Simulation summary

We ran DFT (r2SCAN) on monoclinic SrPb2SnTe4 (space group P2/m) and found that its mass density is 6.681 g cm⁻³, its mean distance to the closest neighbouring atom is 3.257 Å, its a-axis lattice constant is 8.015 Å, its b-axis length is 4.627 Å, its unit cell dimension c is 8.039 Å and its interaxial angle β in the conventional cell is 109.4 degrees. When δ′-NbN (space group P63/mmc) (+0.8% uniaxial strain along [0001]) is calculated with DFT (r2SCAN), the mean density of states in a window of roughly ±0.2 eV centred on EF is 0.181 states/eV per atom, the mean magnitude of the group velocity on the Fermi surface is 4.322 10⁵ m/s, the intraband plasma frequency ωp (isotropic average) is 2.947 eV, the Drude ħω_p (ab-plane component) is 2.768 eV, the Drude plasma energy ħω_p along the c axis is 3.275 eV and the ρ0λ averaged over transport directions is 26.73 10⁻¹⁶ Ω m². When NbN (Fm-3m) is measured, the plasma energy is 9.15 eV (film, Drude-Lorentz fit to a published dielectric function), the plasma energy is 10.6 eV (film, ellipsometry) and the plasma energy is 8.89 eV (film, Drude-Lorentz fit to a published dielectric function). We ran DFT (PBEsol) on hexagonal ordered Mo0.75W0.25N (space group P-6m2) (ε_[11-20] = -1.6%, uniaxial) and found that its theoretical band gap is 0.0 eV. We ran PET-OMAD-S (machine-learned potential) on ZrPtIn (space group F-43m) (remark: without LO-TO splitting) and found that its top zone-centre optical mode is 169 cm⁻¹. We ran PET-OMAD-S (machine-learned potential) on rhombohedral In3Al2NSb4 (space group R3m) and found that its formation enthalpy is 0.0 eV/atom. We ran r2SCAN+D3(BJ) on orthorhombic ZrSe5 (space group Cmcm) (ε_[001] = -1.6%, uniaxial) and found that its d_max from Zr to its first coordination shell is 2.746 Å and its average lateral strain is 0.282 %. When tetragonal PtPdSi (space group P4/nmm) is calculated with hybrid DFT (HSE06), the atomic volume is 14 Å³ per atom. We ran hybrid DFT (HSE06) on trigonal Cr2O (space group P-3m1) (with the lattice vectors of V2O) (remark: without LO-TO splitting) and found that its top zone-centre optical mode is 428 cm⁻¹. We ran optB88-vdW on trigonal ScCuS2 (space group P3m1) and found that its theoretical Eg^dir is 1.497 eV. In the lab, ScCuS2 (P3m1) shows a smallest direct gap of 2.3 eV (optical absorption). When tetragonal Hf2CrRh (space group P4/mmm) is calculated with DFT (PBEsol), the mean density of states in a window of roughly ±0.2 eV centred on EF is 0.755 states/eV per atom, the mean magnitude of the group velocity on the Fermi surface is 3.150 10⁵ m/s, the spin polarization near EF is -39.68 %, the G_VRH is 72.11 GPa, the Hill Young's modulus EH is 189.9 GPa and the elastic stiffness coefficient c11 is 254.3 GPa. When α-cristobalite GeO2 (ε_[100] = +2.25%, uniaxial) is calculated with DFT (r2SCAN) (remark: without LO-TO splitting), the top zone-centre optical mode is 954 cm⁻¹. Experimentally, unstrained GeO2 (rutile-type, P42/mnm) has a highest zone-centre phonon of 873 cm⁻¹ (300 K, micro-Raman spectroscopy). When tetragonal Sc2Ag3 (space group I4/mmm) is calculated with hybrid DFT (HSE06), the elastic stiffness coefficient c33 is 125.0 GPa, the elastic stiffness coefficient c44 is 49.63 GPa and the Voigt-Reuss-Hill Poisson ratio ν_VRH is 0.308. We ran MACE-MPA-0 (machine-learned potential) on RbLaSnBr6 (space group P312) and found that its atomic volume is 45 Å³ per atom. We ran r2SCAN+D3(BJ)-ATM on Ba2ZnF6 (space group P-3m1) and found that its mean clamped-ion dielectric constant is 2.582, its mean long-wavelength refractive index is 1.607 and its ne − no is -0.002. When monoclinic Sn4ZnPbS2Te4 (space group Cm) is calculated with DFT (PBEsol), the formation enthalpy is -0.3 eV/atom. When Nb6PtSn (space group Pm-3) is calculated with PET-MAD-S 1.6 (machine-learned potential), the polycrystalline longitudinal elastic wave velocity vl is 4.801 km s⁻¹, the speed of sound (shear waves, polycrystal) is 2.300 km s⁻¹ and the ΘD (elastic) is 293.6 K. When alpha-NSe (under 1 GPa) is calculated with rev-vdW-DF2, the atomic volume is 17 Å³ per atom. We ran BEEF-vdW on tetragonal rutile SnO2 (ε_[110] = +0.8%, uniaxial) (remark: without LO-TO splitting) and found that its top zone-centre optical mode is 696 cm⁻¹. Measurements on unstrained SnO2 (rutile (cassiterite), P42/mnm) find a highest zone-centre phonon of 773 cm⁻¹ (Raman). When monoclinic ordered Cd0.5Zn0.5S0.25Te0.75 (space group Pm) (with the lattice vectors of Hg2Zn2STe3) is calculated with PET-OMat-S (machine-learned potential), the frequency of the lowest Γ-point optical mode (negative values denote imaginary frequencies) is 22.39 cm⁻¹. When half-Heusler HfPdSn (under 1 GPa) is calculated with hybrid DFT (HSE06), the theoretical Eg^dir is 1.768 eV. We ran DFT (r2SCAN) on tetragonal CaFe2Al3 (space group P4/mmm) and found that its atomic volume is 16 Å³ per atom. We ran hybrid DFT (HSE06) on orthorhombic BaCaHgF6 (space group Imm2) and found that its CBM effective mass is 0.73 mₑ. When monoclinic CuAgCdSnS2Te2 (space group C2) is calculated with HISS, the theoretical band gap is 1.0 eV. We ran hybrid DFT (HSE06) on tetragonal ZrCoNiSi2 (space group I-4m2) (ε_[001] = +1%, uniaxial) and found that its frequency of the lowest Γ-point optical mode (negative values denote imaginary frequencies) is 166.9 cm⁻¹.